Q: What does PBE0 give for Mg4Nb2O9 (space group P-3c1)?
A: The formation enthalpy is -2.86 eV per atom.
When it is measured, the formation enthalpy is -4424 kJ/mol, or -3.057 eV/atom (powder, DSC heat of reaction of MgO with Nb2O5).